According to WC, Cr1 Mo2 N4 Ru1 (space group P3m1, #156) (ordered, space group P3m1, 4% unlike pairs) (remark: doubtful: it includes the strain energy of another functional's geometry) has a ΔEf of -0.55 eV per atom.
At the RPA@r2SCAN level, Nb1 Ni1 Pt2 (space group I4/mmm, #139) (remark: doubtful: it includes the strain energy of another functional's geometry) shows a ΔEf of -0.62 eV per atom.
According to LDA, Al3 Rh2 Ru1 (space group P4/mmm, #123) has a density of states within about 0.2 eV of the Fermi energy of 0.277 states/eV per atom.
According to B3LYP, Al1 Ga1 N2 (space group C2/m, #12) has a theoretical Eg of 2.05 eV.
According to GGA-PBEsol, Bi1 Cs1 S1 Se1 (space group R3m, #160) ((0001)-plane biaxial strain: +1.6%) has an orientationally averaged effective hole mass (harmonic average) of 0.781 m_0, a total energy per atom referenced to zero strain of 3.086 meV/atom and a mean in-plane stress (negative in compression) of 0.968 GPa.
According to GGA-PBEsol, Ca1 Se4 V2 (space group Pnma, #62) has a ΔEf of -1.02 eV per atom.
At the LDA level, Al2 Cu2 Hf2 Ir1 Pt1 (space group P-4m2, #115) (at the lattice parameters of Ti2IrPtCu2Al2) shows a theoretical Eg of 0.00 eV.
At the LDA level, GaBiS2 (space group C2/c) shows a cell volume per atom of 22.1 Å³ per atom.
According to GFN1-xTB (tight binding), brookite titania (space group Pbca, #61) (strained +6.75% in shear between [010] and [001]) has a theoretical Eg of 2.07 eV. Measurements on unstrained TiO2 (brookite, Pbca) find a band gap of 3.2 eV (direct).
According to GGA-PBEsol, K1 La5 S8 (space group I-4, #82) has a density of 5.040 g/cm3, an average nearest-neighbor distance ⟨dNN⟩ of 2.892 Å, a length of lattice vector a of 8.700 Å, a c of 8.619 Å and an average distance from the K site to its 4 nearest neighbors of 3.036 Å.
According to r²SCAN, spinel MgV2O4 (space group Fd-3m, #227) (remark: not the ground state) has a cell volume per atom of 10.6 Å³ per atom. When it is measured, the volume is 10.66 Å³/atom (diffraction).
At the PET-MAD-S 1.6 (machine-learned potential) level, O6 Se1 Y2 (space group I-42m, #121) ((110)-plane biaxial strain: -3%) shows a cell volume per atom of 13.0 Å³ per atom.